Calculated properties

K₃Ta₃O₆(BO₃)₂ (P6̄2m, #189) / HSE06 / theoretical band gap: 4.25 eV [expt.: band gap 4.0 eV (powder, polymerisable complex gel synthesis)]
SrCdSi₂O₆ (C2/c, #15) / r2SCAN / electron effective mass: 0.43 m_e
BaBiS₂F (P2₁/m, #11) / HSE06 / theoretical band gap: 1.45 eV
stibiocolumbite (NbSbO₄) / HSE06 / theoretical least direct gap: 3.73 eV / theoretical band gap with spin-orbit coupling: 3.64 eV [expt.: band gap 3.1 eV (powder), band gap 3.1 eV (powder, diffuse reflectance)]
CaB₃C₃ (P6̄2m, #189) / PBEsol / magnetic moment: 0.00 μB/atom
Cs₂Ni₃Se₄ (Fmmm, #69) / r2SCAN, of the electrons alone, at long wavelengths / birefringence: 0.672 / refractive index: 2.653
LuZr₂N (P3m1, #156) / r2SCAN+rVV10 / formation energy: -0.97 eV/atom
MoTeO₅ (C2, #5) / r2SCAN+rVV10 / density: 5.46 g/cm³ / energy above competing phases: 22 meV/atom / cohesive energy: 4.91 eV/atom
Ag2ZrCl6 (P-31m) / r2SCAN / electronic permittivity by r2SCAN: 4.27
URe₂B₂C (Immm, #71) / r2SCAN / largest atomic moment: 1.72 μB / magnetisation: 0.00 T / size of the spin polarisation at Fermi level: 0.0 % / lead of parallel spins over the best other order: -35 meV per magnetic atom
hexagonal yttrium sesquioxide (P3̄m1, #164), temperature: 600 / r2SCAN / lattice thermal conductivity in its best direction at 600 K by the Boltzmann equation in r2SCAN: 3.04 W/(m K) / lattice thermal conductivity in its worst direction at 600 K by the Boltzmann equation in r2SCAN: 3.03 W/(m K) / ratio of the best direction's lattice thermal conductivity to the worst's at 600 K by the Boltzmann equation in r2SCAN: 1.00 / mean lattice thermal conductivity with one isotope of each element at 600 K by the Boltzmann equation in r2SCAN: 3.04 W/(m K) / mean width of the phonons, as a share of their frequency, at 600 K by the Boltzmann equation in r2SCAN: 7.6 % / share of the lattice thermal conductivity that is tunnelling between modes at 600 K by the Boltzmann equation in r2SCAN: 17 %
CaAlNbO₅ (C2/c, #15) / r2SCAN+rVV10 / magnetic moment: 0.00 μB/atom
AlB2-type niobium diboride / r2SCAN / resistivity at 300 K: 10.0 μΩ cm [expt.: resistivity 12 μΩ cm (C32, hexagonal)]
kyawthuite (bismuth antimonate) / HSE06 (remark: without LO-TO splitting) / highest zone-center phonon: 801 cm-1 [expt.: highest zone-centre phonon 783 cm⁻¹ (powder, Raman)]
NbSiAs (P4/nmm, #129) / PET-OMAD / rise of pressure for each kelvin at fixed volume and 300 K by a learned potential: 4.27 MPa/K
NaCl-type PaAs / PBEsol, Reuss's bound at 300 K / Reuss bulk modulus at 300 K by PBEsol: 122.8 GPa
Pb₅SiO₄(PO₄)₂ (P2₁/m, #11) / r2SCAN+rVV10 / volume: 14.8 Å³/atom
S3Br2 (P2/c) / r2SCAN+rVV10 / density: 3.03 g/cm³ / energy above competing phases: 57 meV/atom / cohesive energy: 2.42 eV/atom
AcCdSb (P63/mmc) / r2SCAN / share of sunlight that a flat surface absorbs: 42 % / plasmonic quality −ε1/ε2 at 555 nm: 0.37 / reflectance at 555 nm: 54 % / transmittance of daylight through a film 10 nm thick: 38 % / contrast of the reflectance between polarisations at 555 nm: 17 points
Cs₃AuSn₄ (Pmmn, #59) / r2SCAN+rVV10 / formation energy: -0.43 eV/atom
CaAg2SnPo4 (I-42m) / r2SCAN+rVV10 / density: 6.55 g/cm³ / energy above competing phases: 171 meV/atom / cohesive energy: 3.00 eV/atom
tungstia (P2₁/c, #14) / HSE06 / theoretical least direct gap: 3.11 eV [expt.: WO3 (monoclinic, P21/c): band gap 2.8 eV]
SrCu₂ (P6/mmm, #191) / a learned potential, harmonic, on a structure that the potential relaxed and DFT didn't / lowest optical phonon at Γ (negative if imaginary) by a learned potential: 115 cm⁻¹ / highest phonon at Γ without the LO shift by a learned potential: 178 cm⁻¹ / lowest phonon among the waves that double the cell (negative if imaginary) by a learned potential: 50 cm⁻¹ / most imaginary phonon (negative, or 0 if there is none) by a learned potential: 0 cm⁻¹ / top of the phonon spectrum by a learned potential: 186 cm⁻¹ / mean phonon frequency by a learned potential: 116 cm⁻¹
LaSbO₂Se (I4mm, #107) / r2SCAN / formation energy: -2.19 eV/atom